Q: What does HSE06@PBE give for monoclinic Mo2S3Se (P21/m, monoclinic)?
A: The calculated widest gap near the Fermi level is 1.278 eV and the calculated gap between filled and empty levels is 1.278 eV.
Experiment gives Mo2S3Se (alloy, P63/mmc) an optical gap of 1.79 eV (1 layer, photoluminescence).

Q: What does r2SCAN give for the (11-20) surface of MgCdZnO3 (P3m1) (6.3 Å film)?
A: The ionization potential is 5.32 eV.

Q: What does PBE+D3 give for monoclinic Mg2CdHgI8 (Pm, monoclinic) (remark: doubtful: it includes the strain energy of another functional's geometry)?
A: The energy of mixing from MgHgI4 and MgCdI4 in the P21/m structure is 0.102 meV/atom.

Q: What does LDA give for a freestanding sheet of Mo2TeSSe2?
A: The ionization potential is 5.48 eV.

Q: What does PBEsol give for a (1 0 0)-oriented surface of orthorhombic FeCoB2 (Pmn21, orthorhombic) (6.0 Å film)?
A: The work function is 5.16 eV.

Q: What does r2SCAN give for a Si-on-Ga substitution (next to 4 Bi) in trigonal InGa2SbBi2 (P3m1, trigonal) (1 in 8)?
A: The lattice constant a is 4.553 Å, the lattice constant c is 11.14 Å, the mean distance from the doped site to its 4 nearest neighbours is 2.754 Å and the change in volume per atom is 0.577 %.

Task: estimate the r2SCAN result for a (0 1 0)-oriented surface of monoclinic In2Ga3As5 (Cm, monoclinic) (8.2 Å film).
Answer: ionization potential 5.18 eV

Task: estimate the PBE+D3(BJ) result for a Bi-on-Te substitution in rhombohedral In4TeSeS2 (R3m, rhombohedral) (1 in 4) (remark: doubtful: the moment doesn't fit the electron count, so bands are partly filled on this k-mesh).
Answer: net spin moment of the cell 0.631 μB and largest spin moment on one atom 0.174 μB

Task: estimate the revPBE+D3(BJ) result for a (11-20)-oriented surface of rhombohedral Li2Ag2Cl3Br (R3m, rhombohedral) (9.5 Å film).
Answer: ionization potential 6.13 eV

Q: What does r2SCAN give for a F-on-O substitution (site 4 of 6) in rhombohedral Mg3GaAlO6 (R3m, rhombohedral) (1 in 24) (remark: doubtful: it includes the strain energy of another functional's geometry)?
A: The substitution energy is 2.32 eV.

Task: estimate the PBEsol result for a (1 0 0)-oriented surface of orthorhombic NiIrSi2 (Pmn21, orthorhombic) (6.9 Å film).
Answer: density of states within about 0.2 eV of the Fermi level 0.548 states/eV per atom

Task: estimate the PBEsol result for ZrSnS4 (Imma) (remark: doubtful: the gap is so narrow that the bands may be inverted).
Answer: electron effective mass 0.48 m_e

Q: What does r2SCAN give for N substituting for Se (4-fold site) in ZrSe2 (P21/c) (1 in 16)?
A: The substitution energy is 1.58 eV.

Task: estimate the LDA result for monoclinic MoSSe (Cm, monoclinic) (remark: doubtful: it includes the strain energy of another functional's geometry).
Answer: formation energy -0.90 eV/atom

Task: estimate the HSE06 result for trigonal Cu6In3Sc2GaO12 (P-31m, trigonal).
Answer: calculated band gap 2.05 eV

Q: What does PBEsol give for CdZnSe2 (P3m1)?
A: The lattice constant a is 4.121 Å and the lattice constant c is 6.825 Å.

Task: estimate the HSE06@PBE result for rhombohedral La3YZr4O14 (R-3m, rhombohedral).
Answer: calculated band gap 5.47 eV

Q: What does PBEsol give for a Ga-on-Ge substitution in tetragonal Pd2GeSi (P4mm, tetragonal) (1 in 8)?
A: The density of states within about 0.4 eV of the Fermi level is 0.214 states/eV per atom.

Task: estimate the PBEsol result for a (0 0 1)-oriented surface of G-phase MnAl12 (3.7 Å film).
Answer: magnetic moment 0.19 μB/atom

Q: What does optB88-vdW give for a neutral Nb vacancy in sulvanite-type Cu3NbS4 (32-atom cell)?
A: The calculated widest gap near the Fermi level is 1.109 eV and the calculated gap between filled and empty levels is 0.000 eV.

Q: What does PBEsol give for a (11-20)-oriented surface of trigonal Ga3AsSb2 (P3m1, trigonal) (6.3 Å film)?
A: The density of states within about 0.2 eV of the Fermi level is 0.066 states/eV per atom.

Q: What does HSE06@PBE give for a (0 1 0)-oriented surface of monoclinic Ga5As4Sb (Cm, monoclinic) (6.1 Å film)?
A: The calculated band gap is 0.70 eV.

Task: estimate the HSE06@PBE result for monoclinic InBiF4 (P21, monoclinic).
Answer: calculated band gap 3.93 eV

Task: estimate the PBE result for monoclinic CuGaAsCl (Cc, monoclinic) (remark: without LO-TO splitting).
Answer: highest zone-center phonon 283 cm-1

Q: What does PBEsol give for a (11-20)-oriented surface of hexagonal close-packed Rh (9.5 Å film)?
A: The work function is 4.82 eV.
Experiment gives Rh (phase not stated) a work function of 4.8 eV (Richardson constant also fitted, thermionic emission).

Task: estimate the PBE+D3(BJ) result for a sheet of InSe (R3m) (1 layer).
Answer: hole mass (harmonic mean over directions) 4.774 m_e

Task: estimate the LDA result for a (100) slab of NaAlSi (about 8 Å thick).
Answer: lattice constant a 4.069 Å, lattice constant b 7.187 Å, mean distance to the nearest neighbour 2.656 Å and height between the outermost atoms 6.075 Å

Q: What does WC give for the (100) surface of SrPd2Ge2 (I4/mmm) (6.5 Å film) (remark: doubtful: it includes the strain energy of another functional's geometry)?
A: The surface energy is 1.12 J/m2.

Task: estimate the HSE06@PBE result for a Ta-on-Nb substitution in R-Nb2O5 (1 in 8).
Answer: calculated widest gap near the Fermi level 4.038 eV and calculated gap between filled and empty levels 4.038 eV
In experiments on undoped Nb2O5 (phase not stated), the band gap is 3.4 eV (approximate).

Task: estimate the PBE+D3(BJ) result for the (10-10) surface of wurtzite CdS (P63mc) (3.6 Å film).
Answer: surface energy 0.43 J/m2

Q: What does PBEsol give for a neutral H interstitial defect in tetragonal Na4BaS2Br2 (P4/mmm, tetragonal) (36-atom cell, from the pure elements)?
A: The formation energy is 1.51 eV.

Task: estimate the PBE result for antifluorite Na2Se.
Answer: volume 27.3 Å³/atom
Measurements on it find a volume of 26.31 Å³/atom (diffraction).